MgCd₅Se₃Te₃ (space group No. 156), uniaxial strain ∥ [0001]: +1%, transverse dimensions constant by vdW-DF2 -> calculated energy gap 0.28 eV
2H-SnS2 (space group P-3m1), +1.6% biaxial strain in the (0001) plane, other dimensions held by GW (G0W0@LDA) -> calculated energy gap 1.92 eV; vs lab value: unstrained SnS2 (hexagonal, P-3m1): band gap = 2.3 eV
ScTi₃N₄ (space group No. 221), biaxial ε∥ = -2%, (001) plane by DFT (PBE) -> mean atomic volume 9.7 Å3/atom
ZrTi₃O₈ (space group No. 3) by rigid-ion Morse (force field) (remark: without LO-TO splitting) -> highest optical phonon frequency at Γ 880 cm⁻¹
Li₄SrN₂ (space group No. 141), biaxial ε∥ = -1%, (001) plane by PET-MAD-S 1.6+D3(BJ) (machine-learned potential) -> mean atomic volume 13.3 Å3/atom
AgInAu₂Sn (space group No. 156), at a pressure of 2 GPa by DFT (r2SCAN) -> electronic DOS in a window of about ±0.2 eV centered on the Fermi energy 0.309 states/eV per atom
CuAu-I GaAlAs₂, +2% (001) biaxial strain, out-of-plane dimension fixed by GFN1-xTB (tight binding) -> total energy per atom referenced to zero strain 7.280 meV per atom, average in-plane stress (tensile positive) 2.311 GPa
NbC (space group P63mc) by DFT (r2SCAN) -> electronic DOS in a window of about ±0.4 eV centered on the Fermi energy 0.433 states/eV per atom
Mn₅Ni₃O₁₂ (space group No. 204) by PBE+U -> mean atomic volume 9.7 Å3/atom
Cu3TaAs2I2 (space group Cmm2) by DFT (PBEsol) -> distance from As to its farthest first-shell neighbor 2.464 Å
Sr₄PtO₆ (space group No. 167), -1% [11̄00] uniaxial strain by DFT (PBEsol) (remark: doubtful) -> conduction-band effective mass 2.16 m_0
InAlAsP (space group Pmm2) by DFT (PBEsol) -> calculated min. direct gap 1.028 eV
fluorite CaF₂ by DFT (PBEsol) (remark: without LO-TO splitting) -> highest optical phonon frequency at Γ 320 cm⁻¹; vs lab value: highest zone-centre phonon = 320 cm⁻¹ (fluorite, Raman spectroscopy)
RbLiF₂ (space group No. 15) by PBE+D3(BJ) (remark: doubtful) -> hole effective mass mh* harmonically averaged over directions 6.258 m_0
CdZn₂Se₃ (space group No. 156), +0.5% [112̄0] uniaxial strain by GLLB-SC -> hole effective mass mh* harmonically averaged over directions 0.350 m_0
LuNi₅ (space group No. 191), +1% [11̄00] uniaxial strain by MACE-MPA-0 (machine-learned potential) -> mean atomic volume 13.3 Å3/atom; vs lab value: unstrained LuNi5 (P6/mmm): volume = 13.39 Å³/atom (diffraction)
PbGe₃O₈ (space group No. 65) by revPBE -> enthalpy of formation -1.14 eV per atom
Sn₃S₂Se₄ (space group No. 164) by GW (G0W0@PBE) -> calculated min. direct gap 1.536 eV
hcp Mg (space group No. 194) by DFT (PBE) -> out-of-plane (c-axis) ρλ product 9.217 10⁻¹⁶ Ω m²
ScGa₂AlO₆ (space group No. 8), +1.5% (100) biaxial strain, out-of-plane dimension fixed by DFT (PBE) -> mean distance to the closest neighbouring atom 1.898 Å, smallest first-neighbour distance of gallium 1.834 Å, distance from Ga to its farthest first-shell neighbor 1.984 Å
HfZrWNb₂N₅ (space group No. 44) by SevenNet-l3i5 (machine-learned potential) -> lowest optical-branch frequency at the BZ center (negative for an imaginary mode) -94.97 cm⁻¹
rock-salt LaTe by DFT (PBEsol) -> mean atomic volume 32.6 Å3/atom; vs lab value: volume = 33.11 Å³/atom (diffraction)
LaAl₂ (space group No. 227), in the unit cell of CaAl₂ by DFT (PBEsol) -> incompressibility 84 GPa; vs lab value: unstrained LaAl2 (Fd-3m): bulk modulus = 69 GPa
Ta2WMo2 (space group Fmmm), -1.6% uniaxial strain along [001] by DFT (PBE) -> electronic DOS in a window of about ±0.2 eV centered on the Fermi energy 0.547 states/eV per atom
Ge₅Si (space group No. 119) by TPSS (remark: doubtful: it includes the strain energy of another functional's geometry) -> enthalpy of formation 0.02 eV per atom
defect chalcopyrite CdGa₂Se₄, biaxial ε∥ = -1%, (110) plane by DFT (r2SCAN) -> c 10.71 Å, theoretical density 5.227 g cm⁻³, mean distance to the closest neighbouring atom 2.449 Å, smallest first-neighbour distance of cadmium 2.649 Å, distance from Cd to its farthest first-shell neighbor 2.657 Å, strain along the (110) plane normal 0.691 %; vs lab value: unstrained CdGa2Se4 (I-4): a = 5.743, c = 10.756 Å (structure refinement); unstrained CdGa2Se4 (defect chalcopyrite, I-4): density = 5.32 g/cm³
Al₂AsSb (space group No. 160), uniaxial strain ∥ [0001]: -4.5%, transverse dimensions constant by DFT (PBEsol) -> mean distance to the closest neighbouring atom 2.476 Å, smallest first-neighbour distance of arsenic 2.412 Å, distance from As to its farthest first-shell neighbor 2.500 Å
BAlAsSb (space group No. 25), +1% [010] uniaxial strain by DFT (PBEsol) -> electronic DOS in a window of about ±0.2 eV centered on the Fermi energy 0.069 states/eV per atom, total energy per atom referenced to zero strain 0.838 meV per atom, uniaxial normal stress (compression negative) 1.377 GPa
cubic SrTiO3 (space group Pm-3m), -1% biaxial strain in the (111) plane by DFT (PBE) (remark: without LO-TO splitting) -> highest optical phonon frequency at Γ 531 cm⁻¹; vs lab value: unstrained SrTiO3 (cubic perovskite, Pm-3m): highest zone-centre phonon = 546 cm⁻¹ (earlier experimental reports)
NaCl-type KI, uniaxial strain ∥ [110]: -1.5%, transverse dimensions constant by DFT (PBEsol) -> calculated energy gap 3.87 eV; vs lab value: unstrained KI (rocksalt, Fm-3m): band gap = 6.0 eV
HfMoN₂ (space group No. 164) by MACE-MPA-0 (machine-learned potential) -> second-order elastic constant C44 126.9 GPa, Poisson's ratio (Voigt–Reuss–Hill average) 0.306, longitudinal sound velocity vl (polycrystalline) 6.100 km s⁻¹, polycrystalline transverse sound velocity 3.225 km s⁻¹, Debye characteristic temperature from elastic data 478.8 K
RbMn₄F₁₃ (space group No. 82) by PBE+U -> a 10.99 Å, c 4.706 Å